| Crystal | Symmetry | System | Method | Remark | Result | expt. |
|---|---|---|---|---|---|---|
| Ga$_2$In$_3$P$_3$As$_2$ | Cm | - | PBE+D3(BJ) | - | calculated band gap 0.24 eV | - |
| Nb$_2$CN | Imm2 | C$_{i}^{0}$, simulation box of 32 atoms | DFT-PBE | - | density of states within about 0.4 eV of the Fermi level 0.347 states/eV per atom | - |
| ZrHf$_7$CN$_7$ | P1 | - | DFT-PBEsol | - | lattice constant a 3.145 Å; lattice constant b 5.443 Å; lattice constant c 11.27 Å | - |
| Al$_2$AsP | P$\bar{4}$m2 | - | DFT-PBEsol | - | volume 21.7 Å³ per atom | - |
| Hg$_2$MgS$_3$ | P3m1 | (11$\bar{2}$0) face, 4.1-Å-thick slab | HSE06@PBE | - | electron affinity 3.80 eV | - |
| Mg4TeO7 | F-43m | Al substituting for Mg, 1 in 8 | DFT-PBEsol | - | lattice constant a 8.613 Å; mean distance from the doped site to its 4 nearest neighbours 1.781 Å; change in volume per atom 0.452 % | - |
| Ga$_3$P$_2$As | I$\bar{4}$m2 | (100) face, 7.8-Å-thick slab | vdW-DF-C09 | - | calculated smallest direct gap 1.540 eV | - |
| Fe4AlGaO8 | F-43m | - | PET-OMat-S (machine-learned potential) | - | bulk modulus 144 GPa | - |
| ZnMgSiO$_4$ | Imma | V$_{Mg}^{0}$, 28-atom simulation cell, with respect to the elemental phases | MACE-MPA-0 (machine-learned potential) | - | formation energy 7.23 eV | - |
| PdNiGe$_2$ | Pmn2$_1$ | - | PET-OMat-S (machine-learned potential) | - | bulk modulus 122 GPa | - |
| In3PSb2 | P3m1 | - | DFT-PBEsol | without LO-TO splitting | highest zone-center phonon frequency 291 cm⁻¹ | - |
| Ti | - | (0001) film, about 12 Å thick | PBEsol+SOC | - | density of states within about 0.2 eV of the Fermi level 1.440 states/eV per atom | - |
| Cr$_3$VTe$_6$ | R$\bar{3}$ | - | revPBE | - | calculated band gap 0.00 eV | - |
| ZnCdSeTe | R3m | - | DFT-PBE | - | formation energy -0.55 eV per atom | - |
| InAgYNa | P4mm | - | PET-OMat-S (machine-learned potential) | - | volume 25.5 Å³ per atom | - |
| SnZnSe2 | R3m | sheet, 1 layer | HSE06@PBE | doubtful | ionization potential 6.74 eV | - |
| TiSSe | P3m1 | sheet, 1 layer | DFT (LDA) | - | work function 5.68 eV | - |
| wurtzite InAs | P6$_3$mc | (10$\bar{1}$0) face, 18.7-Å-thick slab | DFT-PBEsol | - | electron affinity 4.55 eV | InAs (cubic, F-43m): electron affinity 4.9 eV |
| orthorhombic RuTe$_2$ | - | (100) face, 13.4-Å-thick slab | DFT-PBE | - | surface energy 1.27 J/m² | - |
| WCaBa$_2$O$_6$ | I4/m | V$_{O}^{0}$ (6-fold site), simulation box of 30 atoms | DFT-r2SCAN | - | largest spin moment on one atom 0.010 μB | - |
| W$_3$TaSe$_8$ | Pmm2 | Bi$_{Se}$ (site 2 of 4), doped with 12.5% bismuth | DFT-r2SCAN | - | density of states within about 0.4 eV of the Fermi level 0.225 states/eV per atom | - |
| CoPdNiSi6 | Imm2 | (100) surface, 7.7 Å film | DFT-r2SCAN | doubtful | density of states within about 0.2 eV of the Fermi level 0.203 states/eV per atom | - |
| Pb$_5$S$_2$Se$_3$ | C2/m | (110) face, 4.1-Å-thick slab | DFT-PBE | - | surface energy 0.35 J/m² | - |
| tetragonal VLaO$_4$ | I4$_1$/amd | - | r2SCAN+rVV10 | - | volume 15.1 Å³ per atom | VLaO4 (P21/c): volume 13.91 Å³/atom (diffraction) |
| FeNi | P$\bar{6}$m2 | (11$\bar{2}$0) face, 8.6-Å-thick slab | optB88-vdW | - | largest spin moment on one atom 3.001 μB | - |
| Al$_5$PAs$_4$ | I$\bar{4}$m2 | - | DFT-PBEsol | - | lowest optical phonon at the zone centre (negative if imaginary) 71.65 cm⁻¹; mean electronic relative permittivity 9.323; long-wavelength refractive index (mean over directions) 3.053 | - |
| Ta$_2$O$_5$ | Cmmm | (010) face, 19.5-Å-thick slab | HSE06@PBE | - | electron affinity 4.04 eV | Ta2O5 (phase not stated): electron affinity 3.3 eV |
| HfZrN | Pmn21 | Ta substituting for Zr, 1 in 8 | DFT-r2SCAN | - | density of states within about 0.4 eV of the Fermi level 0.396 states/eV per atom | - |
| alpha-GeSe | Pnma | sheet, 2 layers | rev-vdW-DF2 | - | mean distance to the nearest neighbour 2.554 Å; height between the outermost atoms 8.124 Å; mean spacing of the layers 5.545 Å | - |
| dhcp Co | - | (0001) face, 4.0-Å-thick slab | DFT-PBEsol | - | surface energy 2.45 J/m² | Co (phase not stated): mean surface energy 2.282 J/m² (high temperature, printed temperature unit doubtful) |
| BaSr3Zr4O12 | Im-3m | - | DFT-PBE | - | mean electron effective mass 0.51 electron masses | - |
| Sn$_5$Ba | P6/mmm | - | DFT-r2SCAN | doubtful | density of states within about 0.2 eV of the Fermi level 0.392 states/eV per atom | - |